First-principles data

1. NaHSe (space group P4/nmm): DFT (LDA) threshold energy for strong absorption (10 per micrometer) 4.051 eV, spectral reflectance at 589 nm 15.24 %, refractive index n (λ = 589 nm) 2.281, extinction coefficient at 589 nm 0.000, refractive index n (λ = 193 nm) 2.046, extinction coefficient at 193 nm 2.239
2. B2PN (space group Amm2, #38): HSE12s threshold energy for strong absorption (10 per micrometer) 2.404 eV, spectral reflectance at 589 nm 26.39 %, refractive index n (λ = 589 nm) 3.097, extinction coefficient at 589 nm 0.204, refractive index n (λ = 193 nm) 1.910, extinction coefficient at 193 nm 0.709
3. Cu2InAlSe4 (space group Aem2): AK13 threshold energy for strong absorption (10 per micrometer) 1.429 eV, spectral reflectance at 589 nm 19.18 %, refractive index n (λ = 589 nm) 2.396, extinction coefficient at 589 nm 0.570, refractive index n (λ = 193 nm) 2.491, extinction coefficient at 193 nm 1.339
4. Cu2RuO2F4 (space group C2/m, #12), lattice parameters set to RuAg2O2F4 values: DFT-PBEsol threshold energy for strong absorption (10 per micrometer) 0.784 eV, spectral reflectance at 589 nm 81.35 %, refractive index n (λ = 589 nm) 0.202, extinction coefficient at 589 nm 1.701, refractive index n (λ = 193 nm) 1.635, extinction coefficient at 193 nm 0.492
5. HgMg5S4Se2 (space group P3m1, #156): LAK threshold energy for strong absorption (10 per micrometer) 3.834 eV, spectral reflectance at 589 nm 15.62 %, refractive index n (λ = 589 nm) 2.278, extinction coefficient at 589 nm 0.232, refractive index n (λ = 193 nm) 2.924, extinction coefficient at 193 nm 1.266
6. titanite-type CaGe2O5 (space group C2/c), at 4 GPa: DFT-r2SCAN threshold energy for strong absorption (10 per micrometer) 5.238 eV, spectral reflectance at 589 nm 9.665 %, refractive index n (λ = 589 nm) 1.902, extinction coefficient at 589 nm 0.000, refractive index n (λ = 193 nm) 2.193, extinction coefficient at 193 nm 0.359
7. Mg2HgZnTe4 (space group P3m1): DFT-HSE06 threshold energy for strong absorption (10 per micrometer) 3.017 eV, spectral reflectance at 589 nm 22.01 %, refractive index n (λ = 589 nm) 2.749, extinction coefficient at 589 nm 0.213, refractive index n (λ = 193 nm) 2.038, extinction coefficient at 193 nm 2.289
8. Cu3La3Sb4 (space group I-43d, #220): DFT-PBEsol threshold energy for strong absorption (10 per micrometer) 1.107 eV, spectral reflectance at 589 nm 54.66 %, refractive index n (λ = 589 nm) 4.503, extinction coefficient at 589 nm 3.072, refractive index n (λ = 193 nm) 1.254, extinction coefficient at 193 nm 2.212
9. MgAl2SnO6 (space group P-3m1), at 4.5 GPa: SCAN+rVV10 threshold energy for strong absorption (10 per micrometer) 5.505 eV, spectral reflectance at 589 nm 9.122 %, refractive index n (λ = 589 nm) 1.856, extinction coefficient at 589 nm 0.111, refractive index n (λ = 193 nm) 1.996, extinction coefficient at 193 nm 0.316
10. SnSc2ZnO6 (space group R3, #146): DFT-r2SCAN threshold energy for strong absorption (10 per micrometer) 4.774 eV, spectral reflectance at 589 nm 12.63 %, refractive index n (λ = 589 nm) 2.103, extinction coefficient at 589 nm 0.000, refractive index n (λ = 193 nm) 2.497, extinction coefficient at 193 nm 1.209
11. ZnInI3 (space group C2/m, #12): DFT-HSE06 threshold energy for strong absorption (10 per micrometer) 3.755 eV, spectral reflectance at 589 nm 16.54 %, refractive index n (λ = 589 nm) 2.371, extinction coefficient at 589 nm 0.000, refractive index n (λ = 193 nm) 1.567, extinction coefficient at 193 nm 1.574
12. InSiTe3 (space group P-31m), +4.5% shear strain between [11-20] and [1-100]: r2SCAN+D3(BJ) threshold energy for strong absorption (10 per micrometer) 1.587 eV, spectral reflectance at 589 nm 37.74 %, refractive index n (λ = 589 nm) 3.954, extinction coefficient at 589 nm 0.928, refractive index n (λ = 193 nm) 1.368, extinction coefficient at 193 nm 2.598
13. ZrBi2Ag2O4Se2 (space group I4/mmm, #139), -1.5% (001) biaxial strain: DFT-r2SCAN threshold energy for strong absorption (10 per micrometer) 1.738 eV, spectral reflectance at 589 nm 31.68 %, refractive index n (λ = 589 nm) 3.332, refractive index n (λ = 193 nm) 1.859, extinction coefficient at 193 nm 1.738
14. SnPbO2 (space group Pmmn, #59): DFT-HSE06 threshold energy for strong absorption (10 per micrometer) 1.008 eV, spectral reflectance at 589 nm 21.82 %, refractive index n (λ = 589 nm) 2.477, extinction coefficient at 589 nm 0.764, refractive index n (λ = 193 nm) 1.721, extinction coefficient at 193 nm 1.529
15. NaBrF2 (space group R-3m, #166), -3.6% (0001) biaxial strain: DFT-PBEsol threshold energy for strong absorption (10 per micrometer) 4.965 eV, spectral reflectance at 589 nm 7.676 %, refractive index n (λ = 589 nm) 1.766, extinction coefficient at 589 nm 0.003
16. CO2 (space group R-3m, #166), pressurized to 1 GPa: DD-PBE0 (remark: doubtful: the result may have an error that comes from the set-up or the analysis) threshold energy for strong absorption (10 per micrometer) 13.53 eV, spectral reflectance at 589 nm 3.153 %, refractive index n (λ = 589 nm) 1.432, refractive index n (λ = 193 nm) 1.485; vs experiment: CO2 (solid, Pa-3) at ambient pressure: refractive index 1.41 (at 589 nm)
17. Ag3NbSe3Te (space group R3m): DFT-r2SCAN threshold energy for strong absorption (10 per micrometer) 2.146 eV, spectral reflectance at 589 nm 30.85 %, refractive index n (λ = 589 nm) 3.453, extinction coefficient at 589 nm 0.378, refractive index n (λ = 193 nm) 1.786, extinction coefficient at 193 nm 1.171
18. Mg2GeO4 (space group I4/mmm, #139): DFT-HSE06 threshold energy for strong absorption (10 per micrometer) 6.440 eV, spectral reflectance at 589 nm 7.302 %, refractive index n (λ = 589 nm) 1.741, extinction coefficient at 589 nm 0.000, refractive index n (λ = 193 nm) 1.999, extinction coefficient at 193 nm 0.149; vs experiment: Mg2GeO4 (spinel, Fd-3m): refractive index 1.768 (at 589 nm)
19. LuYH2O2S2 (space group Pm, #6), +2.4% (001) biaxial strain: SCAN threshold energy for strong absorption (10 per micrometer) 4.012 eV, spectral reflectance at 589 nm 15.53 %, refractive index n (λ = 589 nm) 2.301, extinction coefficient at 589 nm 0.000, extinction coefficient at 193 nm 1.294
20. Mg3BN3 (space group P4/mmm, #123), +1% (001) biaxial strain: DFT-PBEsol threshold energy for strong absorption (10 per micrometer) 3.248 eV, spectral reflectance at 589 nm 16.23 %, refractive index n (λ = 589 nm) 2.342, extinction coefficient at 589 nm 0.114, refractive index n (λ = 193 nm) 2.316, extinction coefficient at 193 nm 1.033
21. SrN6 (space group P2_1/m, #11), uniaxial [100] strain of +1.5%, laterally clamped: DFT-PBEsol threshold energy for strong absorption (10 per micrometer) 4.276 eV, spectral reflectance at 589 nm 13.44 %, refractive index n (λ = 589 nm) 2.158, extinction coefficient at 589 nm 0.000, refractive index n (λ = 193 nm) 0.539, extinction coefficient at 193 nm 1.724
22. stannite Cu2ZnGeS4 (space group I-42m): N12 threshold energy for strong absorption (10 per micrometer) 1.884 eV, spectral reflectance at 589 nm 26.32 %, refractive index n (λ = 589 nm) 2.967, extinction coefficient at 589 nm 0.609, refractive index n (λ = 193 nm) 2.473, extinction coefficient at 193 nm 1.649; vs experiment: Cu2ZnGeS4 (I-4): refractive index 2.65 (at 886 nm, variable-angle spectroscopic ellipsometry)
23. beta-Mg2P2O7 (space group C2/m, #12): mBJ threshold energy for strong absorption (10 per micrometer) 10.06 eV, spectral reflectance at 589 nm 4.103 %, refractive index n (λ = 589 nm) 1.508, extinction coefficient at 589 nm 0.000, refractive index n (λ = 193 nm) 1.592, extinction coefficient at 193 nm 0.000; vs experiment: Mg2P2O7 (monoclinic, P21/c): refractive index 1.604 (at 589 nm)
24. BiCd2SbO6 (space group R-3, #148), lattice parameters set to Zn2BiSbO6 values: evGW@r2SCAN threshold energy for strong absorption (10 per micrometer) 4.673 eV, spectral reflectance at 589 nm 12.32 %, refractive index n (λ = 589 nm) 2.082, extinction coefficient at 589 nm 0.000, refractive index n (λ = 193 nm) 2.471, extinction coefficient at 193 nm 0.570